Simulation summary

Diffusion of interstitial Cd in Cd$_{4}$Te$_{3}$Se (P-43m, #215) (ion charge: 2, path: the easiest) was studied in r²SCAN+rVV10 on a learned potential's paths, where its migration barrier equals 0.50 eV.

F on O's site in Al4TiO8 (C2/m) (site 4i at 0.17 0 0.23) was studied in r²SCAN with HSE06 band edges (remark: further charges may be stable; Its formation energy is below zero at every Fermi level, so either the crystal takes up this defect in bulk, or a competing phase that would limit it isn't listed), where its emission width at 300 K (hole capture at charge 0) equals 0.68 eV.

Experiment gives CaFeSi2O6 (C2/c) a volume of 11.35 Å³/atom (diffraction). CaFeSi$_{2}$O$_{6}$ (C2/c, #15) was studied in r²SCAN+U, where its volume equals 11 Å³/atom.

A random alloy of Pb0.75Fe0.25S (Fm-3m) was studied in r²SCAN+rVV10 (remark: The cell didn't keep the structure that is given, since its atoms lie 0.40 Å (rms) from their sites and it was strained by 4%, so its values are those of a distorted form), where its formation energy equals -0.5 eV/atom.

Within r²SCAN with HSE06 band edges, N on W's site in ScWN3 (P21/m) is found to have a transition level above valence band (0/-1) of 0.86 eV and a transition level below conduction band (0/-1) of 1.72 eV.

Within r2SCAN, Cl on O's site next to Mg on Zr's site in monoclinic ZrO2 (P21/c) (remark: the host may rearrange around Cl_O–Mg_Zr(+1)) is found to have a binding energy (positive if they attract) (Cl_O(+1) + Mg_Zr(0) → Cl_O–Mg_Zr(+1)) of 1.38 eV.

The (101) face of Sr$_{2}$ZnO$_{3}$ (Pnma, #62) (terminated by Sr over 2 O and Sr, from the bulk band edges) was studied in r2SCAN, where its electron affinity equals -0.6 eV.

Within r²SCAN+rVV10, the (100) face of Ba$_{2}$Sr$_{3}$Sb$_{4}$ (P2$_{1}$/c, #14) (terminated by Sb over Ba) is found to have a tensile surface stress averaged over directions of 0.2 N/m.

The (11-22) surface of BaPtTaO6 (P312) (ending in O over 2 O) was studied in r2SCAN, where its tensile surface stress averaged over directions equals 0.3 N/m.

The (001) surface of Sr5Co2N4 (P4/ncc) (ending in 4 Sr over 4 N, from the bulk band edges) was studied in r2SCAN (remark: The ionisation energy lies outside the usual range, so it may be wrong), where its electron affinity equals 1.1 eV.

The (001) face of SrVF$_{5}$ (P2$_{1}$/c, #14) (terminated by F over F and F, from the bulk band edges) was studied in HSE06, where its electron affinity equals 3.4 eV.

A neutral missing S atom in alpha-lanthanum disulfide (P2$_{1}$/c, #14) (site 4e at 0.5 0.65 0.4, S-rich) was studied in r2SCAN, where its formation energy equals 0.9 eV.